formula  symmetry  case  theory  remark  result  measured
ordered CsPbCl2.5Br0.5  Amm2, No. 38  -  GGA-PBEsol  -  electron effective mass 0.30 electron masses  -
GeSi6C  P3m1  +1% biaxial strain in the (0001) plane  r2SCAN meta-GGA  -  lowest optical phonon at the zone centre (negative if imaginary) 73.66 cm⁻¹  -
MgZnHg4Se4Te2  Cm, No. 8  -  GGA-PBEsol  without LO-TO splitting  highest zone-center phonon 258 cm⁻¹  -
Sc2PdAu3  P4mm, No. 99  -  MACE-MPA-0 (machine-learned potential)  -  lowest optical phonon at the zone centre (negative if imaginary) 65.06 cm⁻¹  -
LaAlSeS  Pm  -  mBEEF  -  formation energy -1.49 eV per atom  -
CaSnS2  P4/mmm, No. 123  -  PET-MAD-S 1.6 (machine-learned potential)  -  formation energy -1.44 eV per atom  -
KAsF4  C2, No. 5  -  SevenNet-l3i5 (machine-learned potential)  -  volume 18.2 Å³ per atom  -
Sr4AgAs  P2/m, No. 10  on the lattice of Ba4AgAs  SOGGA  -  density of states within about 0.2 eV of the Fermi level 0.825 states/eV per atom  -
ω-titanium  -  -1.5% uniaxial strain along [0001]  HSEsol  -  volume 16.3 Å³ per atom  unstrained Ti (P63/mmc): volume = 17.66 Å³/atom (diffraction)
K2CuAs  Cmcm, No. 63  -  GGA-PBEsol  -  formation energy -0.32 eV per atom  -
Au2Pd  I4/mmm, No. 139  -  GGA-PBEsol  -  formation energy -0.06 eV per atom  -
copper(II) selenide  Pmmn, No. 59  -  DFT-LDA  -  lowest optical phonon at the zone centre (negative if imaginary) 59.65 cm⁻¹  -
Mg3Sc2O6  R3m, No. 160  -  GGA-PBEsol  -  formation energy -3.04 eV per atom  -
TiAl3  P63/mmc  -  HSE06 hybrid DFT  -  volume 15.7 Å³ per atom  -
VRu5  Cmmm, No. 65  on the lattice of VNi5  r2SCAN meta-GGA  -  lowest optical phonon at the zone centre (negative if imaginary) 223.1 cm⁻¹  -
InScCu2O2Te2  P4mm, No. 99  -  r2SCAN meta-GGA  -  formation energy -1.27 eV per atom  -
ordered LaHg0.75Zn0.25  P4/mmm, No. 123  at 8 GPa  MACE-MPA-0 (machine-learned potential)  -  lowest optical phonon at the zone centre (negative if imaginary) 42.09 cm⁻¹  -
La2InCuSi2  P-6m2, No. 187  -  r2SCAN meta-GGA  -  formation energy -0.62 eV per atom  -
Mg2TiGeO6  C2/m, No. 12  -  r2SCAN meta-GGA  -  mean distance from the Ti site to its 6 nearest neighbours 1.963 Å  -
ordered Al0.5Ga1.5STe2  P1, No. 1  -  optB88-vdW  doubtful: it includes the strain energy of another functional's geometry  energy of mixing from Ga2STe2 and Al2STe2 in the Imm2 structure 1.551 meV/atom  -
BaPbBO3Br  P3, No. 143  +1.2% biaxial strain in the (0001) plane  DFT-LDA  -  computed band gap 3.80 eV  -
ordered MgS0.5Te0.5  P3m1, No. 156  at 1 GPa  LDA (VWN)  -  computed band gap 1.39 eV  -
HgZnSe2  I-42d  -  GAM  -  volume 28.5 Å³ per atom  -
Na4RaP2  R-3m, No. 166  -2% uniaxial strain along [1-100]  r2SCAN+D3(BJ)+SOC  -  volume 25.3 Å³ per atom  -
Ti7Ge  Pm-3, No. 200  on the lattice of V7Ge  BEEF-vdW  -  density of states within about 0.2 eV of the Fermi level 1.480 states/eV per atom  -
NaAg4Br5  I4/mmm  +0.8% biaxial strain in the (001) plane  HSE06 hybrid DFT  -  lattice constant a 4.176 Å; lattice constant c 29.02 Å; density 5.604 g/cm³; mean distance to the nearest neighbour 2.886 Å; shortest distance from Ag to its first shell of neighbours 2.866 Å; longest distance from Ag to its first shell of neighbours 2.953 Å  -
CsLiSe  P-6m2, No. 187  -  GGA-PBEsol  -  bulk modulus 23 GPa  -
CaLaSi2  Pmc21  -  GGA-PBEsol  -  phonon-limited resistivity at 300 K 94.9 μΩ cm  -
SrCu2Se2  P-3m1, No. 164  -  r2SCAN meta-GGA  -  lowest optical phonon at the zone centre (negative if imaginary) 44.56 cm⁻¹  -
ordered InP0.6As0.4  I-4m2, No. 119  -  r2SCAN meta-GGA  -  hole mass (harmonic mean over directions) 0.118 m_e; shear modulus (Hill average) 32.17 GPa; Young's modulus (Hill average) 82.63 GPa; elastic constant C11 114.3 GPa; elastic constant C12 27.62 GPa  -
ordered Cs0.5Rb0.5InCl3  Cm, No. 8  -  PET-OMAD-S+D3(BJ) (machine-learned potential)  -  volume 32.6 Å³ per atom  -
ZrIn3  I4/mmm, No. 139  +2.4% biaxial strain in the (001) plane  MS-PBEl  -  volume 23.1 Å³ per atom  -